| formula | space group | system | measured | theory | remark | result |
|---|---|---|---|---|---|---|
| wurtzite InP | P63mc | - | InP (F-43m): density = 4.787 g/cm³ (300 K); InP (P63mc): a = 4.142, c = 6.801 Å (nanostructure, X-ray diffraction) | PBEsol | - | theoretical density 4.791 g/cm³; average nearest-neighbor distance ⟨dNN⟩ 2.539 Å; lattice parameter along the a axis 4.143 Å; c 6.800 Å; ⟨d⟩ from the P site to its 4 NNs 2.541 Å |
| PdNi3 | R-3m, No. 166 | - | - | MACE-MPA-0 (machine-learned potential) | - | compression modulus 201 GPa |
| NbTaO5 | C2/m, No. 12 | - | - | PBEsol | - | calculated lowest direct band-gap energy E_dir 1.816 eV |
| cubic lithium bismuthide | Fm-3m, No. 225 | - | - | HSE06 | - | calculated lowest direct band-gap energy E_dir 1.715 eV |
| Sn5Si3 | P-43m, No. 215 | on the lattice of Sn5Ge3 | - | PBEsol | - | VRH shear modulus G 30.15 GPa; E_Hill 73.56 GPa; elastic tensor component C11 73.96 GPa; elastic tensor component C12 28.67 GPa; elastic tensor component C44 36.51 GPa; Voigt-Reuss-Hill Poisson ratio ν_VRH 0.220 |
| ZnCdMgS3 | P3m1, No. 156 | - | - | HSE06@PBE | - | calculated bandgap 2.76 eV |
| Bi3Ba | Pm-3m, No. 221 | - | - | MACE-MPA-0 (machine-learned potential) | - | formation energy per atom -0.48 eV atom⁻¹ |
| Eu5MgSb3 | P6_3/mcm, No. 193 | - | - | PBE+U | - | magnetic moment 3.98 μB/atom |
| KLaTi2O6 | I-42m | +2% uniaxial strain along [001], other dimensions held | - | PBEsol+U | - | strain energy 4.693 meV atom⁻¹; uniaxial stress (tension positive) 6.094 GPa |
| AlGaPSb | Pmm2, No. 25 | -1% biaxial strain in the (010) plane | - | r²SCAN | without LO-TO splitting | maximum zone-center phonon frequency (no LO-TO splitting) 401 1/cm |
| Pd2Pt4Si3 | Amm2, No. 38 | +2.25% shear strain between [010] and [100] | - | rev-vdW-DF2 | - | calculated bandgap 0.00 eV |
| Zr2Ti2Si3Ge | Pm | +1.2% biaxial strain in the (100) plane | - | PBE | - | lattice parameter along the a axis 5.192 Å; b 3.753 Å; c 7.483 Å; theoretical density 5.313 g/cm³; average nearest-neighbor distance ⟨dNN⟩ 2.574 Å; minimum first-shell coordination distance d_min of Si 2.446 Å |
| Mo5TaN6 | C2/m, No. 12 | +2.4% uniaxial strain along [010] | - | PBEsol | - | density of states N(E) averaged over approximately EF ± 0.4 eV 0.439 states/eV per atom; strain energy 7.616 meV atom⁻¹; uniaxial stress (tension positive) 10.36 GPa |
| W2HgCdO8 | P2, No. 3 | - | - | PBEsol | - | theoretical density 8.763 g/cm³; average nearest-neighbor distance ⟨dNN⟩ 1.911 Å; lattice parameter along the a axis 5.084 Å; b 5.922 Å; c 5.091 Å; lattice parameter β (conventional cell) 91.36 deg |
| VZr2HfN4 | Pmm2, No. 25 | on the lattice of HfZr2TiN4 | - | rSCAN | - | density of states N(E) averaged over approximately EF ± 0.2 eV 0.332 states/eV per atom; degree of spin polarisation around EF 13.90 %; maximum spin magnetic moment on a single atom 2.015 μB |
| Ti3Se2O4 | C2, No. 5 | - | - | PBE | - | volume 25.3 A^3/atom |